TiCu5Sb (P4/mmm) by DFT (r2SCAN) → volume 14.9 Å³/atom
ZrNi4Zn (F-43m) by DFT (LDA) → volume 12.0 Å³/atom
SrRuCdH6 (Cm) by PET-OMAD-S+D3(BJ) (machine-learned potential) → volume 10.0 Å³/atom
Ti2WSi6 (C222) by PET-OMAD-S (machine-learned potential) → volume 13.6 Å³/atom
stannite-type Cu2HgGeTe4 by mBEEF → volume 28.2 Å³/atom
Y3HfN4 (Cmmm) by r2SCAN-L → volume 13.6 Å³/atom
CsHS (P21/m) by DFT (LDA) → volume 27.1 Å³/atom
La3LuO6 (P3m1), 5 GPa by DFT-PBEsol → volume 14.6 Å³/atom
Sr2Sc2O2S3 (C2/m) by DFT-PBEsol → volume 19.2 Å³/atom
anti-rutile Ti2N by vdW-DF-cx → volume 12.2 Å³/atom; vs experimental value: volume 12.37 Å³/atom (diffraction)
CaAu2Se2 (P-3m1) by DFT (LDA) → volume 22.5 Å³/atom
CsCl-type PdCu by DFT-PBEsol → volume 13.0 Å³/atom; vs experimental value: volume 13.34 Å³/atom (diffraction)